Simulation summary

Q: What does PBE+D3(BJ) give for Ge substituting for As (site 2 of 2) in In2Ga5P5As2 (space group Cm) (1 in 6) (remark: doubtful: it includes the strain energy of another functional's geometry)?
A: The substitution energy is 1.17 eV.

Q: What does DFT-r2SCAN give for Sr3Ca4La (space group Im-3m)?
A: The calculated band gap Eg is 0.00 eV.

Q: What does DFT-PBEsol give for Sn substituting for Si (site 4 of 4) in Ti3MoSi4 (space group Pm) (6.25% Sn)?
A: The cell length a is 4.967 angstrom, the length of lattice vector b is 3.686 angstrom, the lattice constant c is 6.389 angstrom, the mean dopant-site bond length (CN = 9) is 2.686 angstrom and the relative change in volume per atom is 2.331 %.

Q: What does DFT-PBEsol give for W_Mo in Mo-Ru compound MoRu (space group P6̄m2, #187) (1 in 18)?
A: The substitution energy is 0.04 eV.

Q: What does rev-vdW-DF2 give for the palladium silicide Pd₂Si (space group P6̄2m, #189)?
A: The density of states N(E) averaged over approximately EF ± 0.4 eV is 0.213 states/eV per atom.

Q: What does MACE-MPA-0 (machine-learned potential) give for S2 Se2 Te1 Zn5 (space group R3m, #160)?
A: The K0 is 54 GPa.

As measured, Zr0.5Ti0.5O2 (disordered (high-temperature form), Pbcn) has a static permittivity of 42.4 (ceramic, at 8.3 GHz, 94% dense, quenched, cation-disordered).
Q: What does DFT-PBEsol give for ordered Zr₀.₅Ti₀.₅O₂ (space group I4₁md, #109)?
A: The total (electronic + ionic) dielectric constant is 230.8.

Q: What does DFT-PBEsol give for tetragonal SnF₂ (001) (10.2 Å film)?
A: The electron affinity χ is 2.65 eV.

Experimentally, GaSe (R3m) has a band gap of 2.1 eV (Photoluminescence).
Task: estimate the r²SCAN+D3(BJ) result for γ-GaSe (space group R3m).
Answer: calculated band gap Eg 1.44 eV

Task: estimate the DFT-PBE result for AgInSn (space group P3m1).
Answer: K0 49 GPa

Q: What does DFT (LDA) give for Va_Sn[0] in ordered Sn₀.₅Si₀.₅O₂ (space group I4₁/amd, #141) (36-atom cell, from the pure elements) (remark: doubtful)?
A: The defect formation enthalpy ΔHf is 12.57 eV.

Q: What does DFT (LDA) give for Cu2Sb-type MnAlGe (100) (9.6 Å film)?
A: The density of states N(E) averaged over approximately EF ± 0.2 eV is 0.558 states/eV per atom, the spin polarization near EF is -13.79 % and the largest atomic spin magnetic moment is 3.022 μ_B.

Q: What does DFT-PBEsol give for Al1 As1 Ga1 P1 (010) (space group Cm, #8) (17.7 Å film)?
A: The electron affinity χ is 4.41 eV.

Q: What does DFT-HSE06 give for a 2D sheet of As1 B1 (space group Fmm2, #42) (3 layers)?
A: The ionisation energy is 4.94 eV.

In the lab, Bi2Te3 (R-3m) shows an electron affinity of 5.2 eV.
Q: What does HSE06@PBE give for a sheet of Bi2Te3 (space group R-3m) (1 layer)?
A: The electron affinity χ is 4.12 eV.

Task: estimate the DFT (LDA) result for a 2D sheet of Bi3 Sb1 Se1 Te5 (space group Cm, #8) (1 layer) (remark: doubtful).
Answer: electron affinity χ 4.81 eV

Q: What does rev-vdW-DF2 give for a 2D sheet of tin zinc telluride SnZnTe₂ (space group R3m, #160) (1 layer)?
A: The directionally averaged hole effective mass (harmonic mean) is 0.181 m0.

Q: What does DFT-PBEsol give for K2PtCl6-type Rb₂WCl₆ (111) (5.7 Å film)?
A: The mean nearest-neighbour distance is 2.582 angstrom, the slab thickness between the outermost nuclei is 2.726 angstrom and the minimum atomic pair distance r_min is 2.365 angstrom.

When CdS (P63mc) is measured, the volume is 25.12 Å³/atom (diffraction).
Task: estimate the DFT-PBEsol result for wurtzite CdS.
Answer: volume per atom 24.8 Å^3/atom

Task: estimate the HSE06@PBE result for S_Se[0] (site 1 of 3) in Pb6 S1 Se3 Te2 (space group P3m1, #156) (48-atom cell).
Answer: calculated largest energy gap near the Fermi level 0.661 eV and calculated highest occupied to lowest unoccupied eigenvalue gap 0.661 eV

Task: estimate the PET-OMat-S (machine-learned potential) result for the (010) surface of ZrPtSi2 (space group Pmc21) (20.8 Å film).
Answer: surface energy γ 2.11 J/m²

Task: estimate the DFT-PBE result for In_Mg in magnesium gallium aluminum oxide Mg₂GaAl₃O₈ (space group C2/m, #12) (1 in 4).
Answer: substitution energy 5.85 eV

Task: estimate the DFT-PBEsol result for the (001) face of tungsten molybdenum silicide W₂MoSi₆ (space group C222, #21) (19.8 Å film).
Answer: surface energy γ 2.25 J/m²

Q: What does DFT-PBEsol give for Hg_Al (next to 4 P) in ordered AlP₀.₇₅As₀.₂₅ (space group Amm2, #38) (under -1.2% of biaxial strain in the (001) plane, 1 in 16) (remark: doubtful: it includes the strain energy of another functional's geometry)?
A: The substitution energy is 2.11 eV.

Task: estimate the rev-vdW-DF2 result for the (010) face of lanthanum mercury lead silicide La₂HgPbSi₂ (space group Imm2, #44) (9.1 Å film) (remark: doubtful: it includes the strain energy of another functional's geometry).
Answer: surface energy γ 0.77 J/m²

Q: What does HSE06@PBE give for P substituting for O (site 1 of 2) in YSi2NbO8 (space group I-4) (1 in 16)?
A: The calculated largest energy gap near the Fermi level is 1.449 eV, the calculated highest occupied to lowest unoccupied eigenvalue gap is 1.154 eV, the total magnetic moment per cell is 1 μ_B and the largest atomic spin magnetic moment is 0.567 μ_B.

Experiment gives NbSe2 (P63/mmc) a work function of 5.9 eV.
Task: estimate the LDA+SOC result for a 2D sheet of 4H-NbSe₂ (space group P6̄m2, #187) (1 layer).
Answer: work function φ 5.82 eV

Task: estimate the DFT (LDA) result for PtPdGeSi (space group Pmn21).
Answer: calculated band gap Eg 0.00 eV

Measurements on MgSe (zinc blende, F-43m) find a band gap of 4.05 eV (300 K).
Task: estimate the PBEsol+D3 result for rock-salt MgSe (space group Fm-3m).
Answer: calculated band gap Eg 1.81 eV

Task: estimate the DFT-PBE result for the copper iron titanium oxide CuFeTi₂O₆ (space group R3, #146).
Answer: largest atomic spin magnetic moment 3.849 μ_B

Experiment gives bulk In (I4/mmm) a band gap of 0 eV (a metal, no gap).
Q: What does DFT-PBE give for In (001) (space group Cmce, #64) (7.6 Å film)?
A: The calculated band gap Eg is 0.00 eV.

Q: What does HSE06@PBE give for a 2D sheet of brucite (H₂MgO₂) (1 layer)?
A: The electron affinity χ is 0.95 eV.